Simulation summary

Formula	Symmetry	Case	Functional	Theoretical smallest direct gap [eV]	experiment
zincblende GaN	-	-	HSE06	3.044	band gap 3.23 eV (zincblende, direct, modulated photoreflectance)
SiGeO4	P21/c	+2.25% biaxial strain in the (001) plane, other dimensions held	r2SCAN	3.344	-
BiKO$_{6}$Zr$_{2}$	Pmm2, orthorhombic	-	HSE06@PBE	4.811	-
CdCl$_{2}$	R-3m, rhombohedral	+2% biaxial strain in the (0001) plane	HSE06@PBE	4.672	unstrained CdCl2 (R-3m): band gap 6.4 eV (single crystal, near-normal-incidence reflectance)
ordered In$_{1.5}$Ga$_{0.5}$O$_{3}$	R3, rhombohedral	+2.4% uniaxial strain along [0001]	HSE06@PBE	2.626	-
ZnGa2Se4	I-4	on the lattice of CdGa2Se4	HSE06@PBE	2.025	unstrained ZnGa2Se4 (I-4): band gap 2.47 eV (powder, 295 K, diffuse reflectance)
ordered W$_{0.75}$Mo$_{0.25}$O$_{3}$	P4/mmm, tetragonal	-1% biaxial strain in the (110) plane	PBE	0.228	-
Al$_{3}$As$_{2}$GaSb$_{2}$	Cmm2, orthorhombic	+2.4% biaxial strain in the (001) plane	HSE06@PBE	0.972	-